Calculations on Mg3Cu3P4 in P-43m with PBEsol yield a volume of 17.6 Å³ per atom. Calculations on Ca6As3P in Cm, No. 8 (at the lattice parameters of Sr6As3P) with r2SCAN0 yield a computed smallest direct gap of 2.179 eV. Calculations on CaGa2Se2Te2 in Cccm, No. 66 ((001)-plane biaxial strain: +1.2%) with r2SCAN yield a volume of 29.4 Å³ per atom. Calculations on CaZnSSe in P63mc with vdW-DF-C09 yield a hole mass (harmonic mean over directions) of 0.469 m_e. Calculations on MnFe4Pt4Ni in P4mm, No. 99 with PBEsol (remark: doubtful) yield a refractive index at 589 nm of 3.298 and an extinction coefficient at 589 nm of 4.260. With TM, we obtain for HfSnPtTe6 in P3m1 a density of states within about 0.2 eV of the Fermi level of 0.311 states/eV per atom. With LDA, we obtain for ZnTiF6 in P-31c, No. 163 an elastic constant C13 of 61.96 GPa, an elastic constant C33 of 138.9 GPa, an elastic constant C44 of 51.73 GPa, a Poisson's ratio (Hill average) of 0.300, a longitudinal speed of sound in a polycrystal of 5.437 km/s and a transverse speed of sound in a polycrystal of 2.905 km/s. With r2SCAN+rVV10, we obtain for Co4CdIn3 in P4/mmm, No. 123 (at the lattice parameters of Co4ZnIn3) a density of states within about 0.2 eV of the Fermi level of 0.490 states/eV per atom. Calculations on TiRu5Al4 in P4/mmm, No. 123 (external pressure of 2.5 GPa) with HSE06 yield a density of states within about 0.2 eV of the Fermi level of 0.427 states/eV per atom. With r2SCAN, we obtain for Mn3Pd4 in C2/m (remark: not the ground state) a longitudinal speed of sound in a polycrystal of 4.582 km/s, a transverse speed of sound in a polycrystal of 2.200 km/s and an elastic Debye temperature of 297.1 K. Calculations on Sc6TeO12 in R-3, No. 148 with G0W0+BSE yield a binding energy of the lowest direct exciton of 0.763 eV, a reflectance at 589 nm of 12.79 % and a refractive index at 589 nm of 2.113. With LDA, we obtain for Nb2MoAl in Pm-3m (remark: doubtful: it includes the strain energy of another functional's geometry) an energy relative to the Fm-3m order of -59.91 meV/atom. With r2SCAN+D3(BJ), we obtain for Hf3TiS8 in R-3m, No. 166 a bulk modulus of 39 GPa. Calculations on Rh4CoPtAl6 in P4/mmm with PBEsol yield a magnetic moment of 0.01 μB per atom. With DD-r2SCANH, we obtain for AgCNSe in Pnnm, No. 58 an onset of strong absorption (10 per μm) of 4.596 eV, a reflectance at 589 nm of 10.52 %, a refractive index at 589 nm of 1.960, an extinction coefficient at 589 nm of 0.000, a refractive index at 193 nm of 2.554 and an extinction coefficient at 193 nm of 1.199. Calculations on CS2 in Pnma, No. 62 with r2SCAN+D3(BJ) yield a formation energy of 0.19 eV per atom. In the lab, PbSe0.5Te0.5 (alloy, Fm-3m) shows a band gap of 0.3 eV (300 K, optical gap). With HSE06, we obtain for Pb2SeTe in P3m1, No. 156 a computed smallest direct gap of 1.482 eV, an elastic constant C11 of 41.32 GPa, an elastic constant C12 of 45.16 GPa, an elastic constant C13 of 10.05 GPa, an elastic constant C33 of 51.41 GPa and an elastic constant C44 of 9.21 GPa. With TPSS, we obtain for TlAgSe in P4/nmm, No. 129 (remark: doubtful: the gap is so narrow that the bands may be inverted) a hole mass (harmonic mean over directions) of 0.534 m_e. Calculations on VNiSi in P63/mmc, No. 194 with PBEsol+SOC yield a density of states within about 0.2 eV of the Fermi level of 0.958 states/eV per atom. Calculations on BeSnPSb in Cc with PBEsol yield a shear modulus (Hill average) of 39.45 GPa, a Young's modulus (Hill average) of 98.02 GPa, a Poisson's ratio (Hill average) of 0.242, a longitudinal speed of sound in a polycrystal of 4.804 km/s, a transverse speed of sound in a polycrystal of 2.801 km/s and an elastic Debye temperature of 324.6 K. With PET-OMat-S (machine-learned potential), we obtain for Bi2SbSe4 in Imma a volume of 30.2 Å³ per atom. With HSE06, we obtain for CuCd2GaSe4 in Pmn21 (remark: doubtful) an extinction coefficient at 589 nm of 0.335. Calculations on Ba2CaO3 in P-3m1, No. 164 with OFR2 yield a formation energy of -2.70 eV per atom. With PBEsol, we obtain for MgNa2SnSe4 in I-4, No. 82 a formation energy of -0.86 eV per atom. Calculations on Bi3SbO2S4 in Cm, No. 8 with r2SCAN (remark: doubtful) yield an electron effective mass of 0.50 electron masses. With MACE-MPA-0 (machine-learned potential), we obtain for GdAgOTe in P4/nmm (remark: without LO-TO splitting) a highest zone-center phonon of 430 cm⁻¹. With optB86b-vdW, we obtain for MoNb6Au in Amm2, No. 38 a density of states within about 0.2 eV of the Fermi level of 0.856 states/eV per atom. With HSE06, we obtain for Ru3Al4 in R-3m, No. 166 a computed band gap of 0.00 eV. With PBEsol, we obtain for Y2ScAlN4 in Cmmm, No. 65 a lowest optical phonon at the zone centre (negative if imaginary) of -214.3 cm⁻¹. Calculations on MgCo2Cd in P4/mmm, No. 123 with mBEEF (remark: not the ground state) yield a density of states within about 0.2 eV of the Fermi level of 0.453 states/eV per atom, a mean Fermi velocity of 5.118 10⁵ m/s, a spin polarisation near the Fermi level of -27.75 % and a largest spin moment on one atom of 1.731 μB. In the lab, UAsSe (P4/nmm) shows a volume of 22.11 Å³/atom (diffraction). With PBEsol, we obtain for UAsSe in P4/nmm, No. 129 a volume of 20.9 Å³ per atom. Calculations on monoclinic tetrathiafulvalene (C6H4S4) with DD-r2SCANH yield a computed smallest direct gap of 3.080 eV.